Simulation summary

| formula | space group | case | functional | remark | result | experiment |
|---|---|---|---|---|---|---|
| Be₂P₂Sr | #139 | - | r²SCAN+rVV10 | - | mass density 3.34 g/cm3; cohesion energy 4.21 eV atom⁻¹ | - |
| O₃Ti₂ | #115 | - | GGA-PBEsol | - | mass density 5.30 g/cm3; DOS at the Fermi level 0.22 per eV per atom | O3Ti2 (R-3c): density 4.574 g/cm³ (X-ray) |
| F₆Hg₂Sr | #139 | - | r²SCAN | - | ΔHf -2.5 eV atom⁻¹ | - |
| Na₂O₃PbSn | #146 | - | r²SCAN | - | mass density 5.45 g/cm3; energy relative to competing phases 227 meV/atom | - |
| S₂ScY | #166 | - | r²SCAN | - | superconducting gap variation over the Fermi surface (r2SCAN) 50 %; intrinsic coherence length ξ0 from r²SCAN 96 nm; clean-limit London penetration depth (r2SCAN) 43 nm; λ⟨ω²⟩ (r2SCAN) 270 meV²; α²F-weighted log-average phonon energy from r2SCAN 15.4 meV | - |
| Cs₆MoO₁₂W₂ | #12 | - | r²SCAN | - | atomic volume 23 Å3/atom | - |
| Al₂CaGa₂ | #139 | element: Ca | PET-MAD, harmonic (on a structure that the potential relaxed and DFT didn't) | - | MLIP-predicted lowest ω_opt(Γ) (< 0 if imaginary) 66 cm-1; ML-potential frequency of the top Gamma-point phonon excluding the LO shift 301 cm-1; lowest cell-doubling zone-boundary phonon frequency (MLIP, imaginary modes shown as negative) 51 cm-1; largest imaginary phonon frequency from a machine-learning potential (given as negative, 0 if none) 0 cm-1; maximum phonon frequency (machine-learning potential) 311 cm-1; MLIP-predicted mean phonon wavenumber 184 cm-1 | - |
| AuHfTe₃Tl | #11 | - | r²SCAN, of the electrons alone, at long wavelengths | - | refraction index 3.592; optical anisotropy Δn 0.570 | - |
| MgMn₃N | #221 | - | r²SCAN | - | atomic volume 13 Å3/atom | - |
| F₄NaSc | #125 | - | r²SCAN | without LO-TO splitting | highest-frequency Γ mode without LO–TO splitting 513 cm-1 | - |
| P₃Ru | #62 | - | r²SCAN, from the Fermi surface | - | direction-averaged plasma frequency 2.19 eV | - |
| Li2NiTiO4 | P2/c | - | r²SCAN+U | - | atomic volume 9 Å3/atom | - |
| 3R delafossite CuO₂Y | - | temperature: 300 | r²SCAN | - | maximum directional lattice thermal conductivity at 300 K from the Boltzmann transport equation with r2SCAN 22.29 W/m·K; direction-averaged phonon thermal conductivity of the isotopically pure crystal at 300 K from the Boltzmann transport equation with r2SCAN 19.88 W/m·K; proportion of heat-carrying phonon scattering due to four-phonon interactions in an r2SCAN BTE calculation at 300 K 18 %; Λ50 at 300 K (phonon BTE, r2SCAN) 129.0 nm | - |
| AuCsO | #63 | - | r²SCAN+rVV10 | - | calculated band gap Eg 1.6 eV | - |
| Ag2GaBSe4 | I-4 | - | r²SCAN+rVV10 | - | mass density 5.87 g/cm3; energy relative to competing phases 24 meV/atom; cohesion energy 3.63 eV atom⁻¹ | - |
| ClIZr | #11 | - | HSE06+D3 | - | net magnetization 0.0 μB/atom | - |
| Ta2MoB4 | Immm | - | r²SCAN | - | mass density 11.75 g/cm3; energy relative to competing phases 85 meV/atom; cohesion energy 7.26 eV atom⁻¹; DOS at the Fermi level 0.32 per eV per atom | - |
| F₃GaMg | #160 | - | r²SCAN, static, by perturbation theory | - | powder-averaged static SHG coefficient 0.88 pm/V; maximum static SHG coefficient for parallel polarizations 1.67 pm/V | - |
| AgBiTe2 | Fdd2 | - | r²SCAN+D4 | - | ΔHf -0.1 eV atom⁻¹ | - |
| B₂Na₃O₆Y | #62 | - | r²SCAN | - | ΔHf -2.7 eV atom⁻¹ | - |
| Ge₂Pd₂Sr | #139 | - | r²SCAN | - | solar absorptance of a flat surface 40 %; plasmonic figure of merit −ε′/ε″ at 633 nm 0.40; reflectance at 633 nm 55 %; luminous transmittance in daylight (10 nm film) 50 %; 633 nm reflectivity contrast between light polarizations 21 points | - |
| verneite (Al₂Ca₃F₁₄Na₂) | - | - | r²SCAN+rVV10 | - | atomic volume 12 Å3/atom | volume 12.85 Å³/atom (diffraction) |
| LiYSe2 | R-3m | carriers: holes, per-atom: 0.1 | r²SCAN | - | r2SCAN-calculated critical temperature for superconductivity at a hole doping level of 0.1 per atom 0.0 K; r2SCAN-based critical temperature for superconductivity in anisotropic theory under p-type doping of 0.1 holes per atom 0.0 K; λ (r2SCAN, 0.1 holes/atom) 0.27; logarithmic average phonon frequency ω_log at 0.1 holes per atom in r2SCAN 14.5 meV | - |
| CrB-type YGe | Cmcm | - | r²SCAN | - | mass density 5.89 g/cm3; DOS at the Fermi level 0.45 per eV per atom | - |